Crystal & Symmetry & System & Functional & Remark & Result \\
\hline
SrCoN & #63 & - & r²SCAN+rVV10 & - & heat of formation -0.6 eV/atom \\
KCu2Se2 & #139 & spin-restricted & PBE & - & heat of formation -0.5 eV/atom \\
Ac2MgNi2 & #127 & (211) slab, spin-restricted & r2SCAN & - & surface energy per unit area 0.9 J m⁻² \\
BaTiO3 & #63 & (010) slab & r²SCAN+rVV10 & - & ionization potential 2.9 eV \\
Al2SeS2 & #166 & - & r²SCAN+rVV10 & - & mean atomic volume 19 Å3/atom \\
Ag3Bi5I12 & R3 & - & r2SCAN & - & mean atomic volume 42 Å3/atom \\
TlZnGaS4 & I-4 & (100) surface & r²SCAN+rVV10 & - & ionization potential 6.5 eV \\
CeThN2BrCl & #99 & - & r2SCAN & - & total magnetic moment per atom 0.0 μ_B/atom \\
DyOs2SiC & Cmcm & - & r2SCAN & - & heat of formation -0.6 eV/atom \\
MgCuGe & #129 & (100) slab & RPBE & - & CH3 adsorption energy (RPBE) 0.79 eV \\
Pr2FeCoSi6 & #38 & (010) slab, spin-restricted & r2SCAN & - & electron work function 4.1 eV \\
K3ScV2O8 & P-3m1 & - & r2SCAN & - & volumetric mass density 3.07 g cm⁻³; energy relative to competing phases -32 meV atom⁻¹; E_coh 5.53 eV/atom \\
HfGeTe & #129 & face: (0 0 1) & r²SCAN, with faces that a learned potential relaxed and DFT didn't & - & 5 nm particle formation energy from slabs optimized with a machine learning potential rather than DFT -0.573 eV/atom \\
33 nm of Si with 3×10²⁰ cm⁻³ As on 5×10¹⁸ cm⁻³ B, after 0.0044 s at 1250 °C with 5 times the interstitials & - & - & PBEsol & - & drive-in 2.75 nm; sheet resistance 172 Ω/sq; inverse slope of the doping profile at the junction 0.698 nm/decade; surface active concentration C_act 24.6 10¹⁹ cm⁻³ \\
K2Zr11NbTe8 & #51 & (010) slab & r2SCAN & - & surface energy per unit area 0.2 J m⁻² \\
CsRbPtGe & #160 & - & r²SCAN+rVV10 & - & mean atomic volume 41 Å3/atom \\
60 nm thick Ge layer doped with 1×10²⁰ cm⁻³ As on a substrate with 1×10¹⁶ cm⁻³ Ga after annealing for 0.03 s at 800 °C & - & - & r²SCAN solubilities by mass action, with pair-diffusion equations & - & surface active concentration C_act 3.19 10¹⁹ cm⁻³ \\
CaSnO3 & R3c & - & r²SCAN+rVV10 & - & m*_DOS,e 0.40 m_0; electron effective mass in the lightest direction 0.35 m_0; electron effective mass in the heaviest direction 0.44 m_0; splitting between the lowest and next conduction bands at the conduction band minimum 3.32 eV; density of states effective mass of holes mdh 5.17 m_0; hole effective mass in the lightest direction 2.20 m_0 \\
RbVB2O6 & #31 & - & r2SCAN & - & heat of formation -2.5 eV/atom \\
SiO2: α-quartz with 1 N added and 2 O removed, in charge state +1, structure 2828e4 & - & - & PBEsol & - & energy relative to the starting structure -0.04 eV \\
Na3ScBr6 & C2/m & ion: Na, by: vacancy & the learned potential PET-MAD (on structures that it relaxed and DFT didn't) & - & Na vacancy migration barrier from a machine-learned potential 0.35 eV; Na vacancy migration barrier for 3D diffusion (machine-learning potential) 0.58 eV \\
Tl3GaS3 & P-1 & - & G0W0 with the Wannier-Mott model (from r²SCAN) & estimated for the indirect exciton, with the direct one at 2.26 eV, and with the binding by the Wannier-Mott model & calculated optical bandgap at the G0W0/BSE level 2.01 eV \\
Ba2LaN2 & #166 & - & r²SCAN+rVV10 & - & mean atomic volume 27 Å3/atom \\
ThPa3 & #221 & - & PBE & - & mean atomic volume 27 Å3/atom \\
Li4SiTe2S2 & Pnma & - & r2SCAN & - & total magnetic moment per atom 0.0 μ_B/atom \\
NaInI2 & #166 & - & r²SCAN+rVV10 & - & mean atomic volume 37 Å3/atom \\
CaCN2 & R-3m & - & a calculation of Eu²⁺'s light (r²SCAN+U ΔSCF and a learned potential's force constants) & - & Eu²⁺ emission bandwidth at 300 K 402 meV \\
C14 Laves phase KNa2 & - & (10-10) slab & PET-MAD (on structures that it relaxed, not DFT) & - & NH3 dissociation barrier starting from the gas-phase molecule, with energies and relaxed structures from a machine-learned interatomic potential 1.15 eV; energy barrier for NH3(ads) dissociation from a machine learning force field (MLFF), with structures optimised by the same model 1.58 eV \\
Rh3AsTe3 & #8 & - & PBE & - & volumetric mass density 8.59 g cm⁻³; energy relative to competing phases 80 meV atom⁻¹; E_coh 4.27 eV/atom; electronic density of states at the Fermi level N(EF) 0.45 per eV per atom \\
Pd7TlH & #216 & - & r2SCAN & - & calculated band gap 0.0 eV \\
BiCuO2 & #15 & - & DD-r²SCANH with spin-orbit coupling & - & calculated band gap 2.0 eV \\
Ni9Si4B2 & #121 & - & r2SCAN & - & volumetric mass density 7.25 g cm⁻³; energy relative to competing phases -3 meV atom⁻¹; E_coh 5.32 eV/atom; electronic density of states at the Fermi level N(EF) 0.33 per eV per atom \\